{"compound": "PbO-type iron telluride", "method": "DFT-r2SCAN", "spin magnetic moment of Fe [Bohr magnetons]": 3.09, "experiment": "ordered moment = 2 μB (for Fe)"}
{"compound": "K₂AgIn₃Se₆", "space_group": "#15", "method": "HSEsol", "volume [Å³/atom]": 29.8, "experiment": "volume = 29.69 Å³/atom (293 K, diffraction)"}
{"compound": "orthoferrite TbFeO₃", "method": "BLYP", "volume [Å³/atom]": 11.9, "experiment": "volume = 11.39 Å³/atom (diffraction)"}
{"compound": "La5Si3", "space_group": "I4/mcm", "method": "DFT-PBE", "volume [Å³/atom]": 27.9, "experiment": "volume = 28.05 Å³/atom (diffraction)"}
{"compound": "α-calcium tetraborate", "method": "MACE-MPA-0 (a learned potential that was trained on PBE), at its own relaxed structure and not DFT's", "formation energy from the elements [eV atom⁻¹]": -2.58, "experiment": "formation enthalpy = -798.3 kcal/mol (298 K, crystalline)"}
{"compound": "tetragonal cerium dicarbide", "method": "PBE0", "formation energy from the elements [eV atom⁻¹]": -0.25, "experiment": "formation enthalpy = -76.21 kJ/mol (298 K, direct synthesis calorimetry)"}
{"compound": "SiB₆ (silicon hexaboride)", "space_group": "#221", "method": "DFT-PBE", "remark": "from a calculation that gave no moduli", "elastic constant C11 [GPa]": 406, "elastic constant C12 [GPa]": 22.9, "elastic constant C13 [GPa]": 22.9, "elastic constant C33 [GPa]": 406, "elastic constant C44 [GPa]": -10.1, "elastic constant C66 [GPa]": -10.1}
{"compound": "PbFeO(BO₃)", "space_group": "#62", "method": "revPBE", "bulk elastic modulus [GPa]": 42}
{"compound": "MgCu2-type ZrZn₂", "method": "r2SCANh", "spin magnetic moment of Zr [Bohr magnetons]": 0.69}
{"compound": "rocksalt thulium monotelluride", "system": "explicit 4f valence electrons", "method": "revPBE", "remark": "without LO-TO splitting", "highest optical phonon frequency at Γ [cm⁻¹]": 111, "experiment": "zone-centre TO phonon = 115 cm⁻¹ (IR reflectivity)"}
{"compound": "CdSb (cadmium antimonide)", "space_group": "#61", "method": "B3LYP", "computed bandgap [eV]": 0.73, "experiment": "band gap = 0.46 eV (298 K)"}
{"compound": "cubic sodium chlorate", "method": "revPBE+D3", "formation energy from the elements [eV atom⁻¹]": -0.69, "experiment": "formation enthalpy = -366 kJ/mol, or -0.759 eV/atom (298 K)"}
{"compound": "SrGa₂S₄ (strontium thiogallate)", "space_group": "#70", "method": "r2SCAN+D4", "static relative permittivity": 8.6, "experiment": "static permittivity = 14 (orthorhombic)"}
{"compound": "hexagonal InGaO₃", "space_group": "#194", "method": "r2SCAN+D4", "computed smallest valence-to-conduction band separation at the same k-point [eV]": 2.52, "experiment": "InGaO3 (β-Ga2O3 type, C2/m): band gap = 3.3 eV (approximate)"}
{"compound": "Pt₂Al₃", "space_group": "#164", "method": "HSE06+D3", "lattice constant a [Å]": 4.161, "unit-cell edge length c [Å]": 5.105, "experiment": "a = 4.207, c = 5.173 Å (Ni2Al3 type, powder XRD with LaB6 standard)"}
{"compound": "chalcostibite copper antimony disulfide", "method": "r2SCAN0", "volume [Å³/atom]": 21.0, "experiment": "volume = 20.69 Å³/atom (diffraction)"}
{"compound": "Nb₂CAs MAX phase", "method": "rVV10", "remark": "the same as without the splitting, since it is a metal in rVV10", "top Γ-point phonon frequency ν_max with the long-range dipole-dipole (LO-TO) correction [cm⁻¹]": 581}
{"compound": "Cr3Si-type Mo₃Al", "method": "MACE-MPA-0 (a learned potential that was trained on PBE), at its own relaxed structure and not DFT's", "volume [Å³/atom]": 15.3}
{"compound": "colquiriite LiCAF", "method": "vdW-DF3-opt2", "volume [Å³/atom]": 11.6, "experiment": "volume = 11.57 Å³/atom (diffraction)"}
{"compound": "KV4O10", "space_group": "Cmcm", "method": "revPBE", "remark": "it relaxed far from the starting structure", "formation energy from the elements [eV atom⁻¹]": -2.25}
{"compound": "Li3BO3", "space_group": "P21/c", "method": "B3LYP", "static relative permittivity": 7.0, "experiment": "static permittivity = 5 (ceramic, approximate value, microwave frequency)"}
{"compound": "rock-salt LiCl", "space_group": "Fm-3m", "method": "LAK", "long-wavelength transverse optical (TO) phonon frequency [cm⁻¹]": 183, "experiment": "zone-centre TO phonon = 191 cm⁻¹ (table mostly at 300 K)"}
{"compound": "monoclinic lanthanum vanadate", "method": "DFT-HSE06", "lattice constant a [Å]": 6.711, "unit-cell parameter b [Å]": 7.284, "unit-cell edge length c [Å]": 8.393, "beta [degrees]": 125.55, "experiment": "b = 7.276, c = 6.724 Å (monoclinic monazite, 300 K, P21/n setting, powder XRD, on the paper's own axes)"}
{"compound": "rutile ZnF2", "space_group": "P42/mnm", "method": "revTPSS", "lattice constant a [Å]": 4.753, "unit-cell edge length c [Å]": 3.146, "experiment": "a = 4.7, c = 3.13 Å (rutile)"}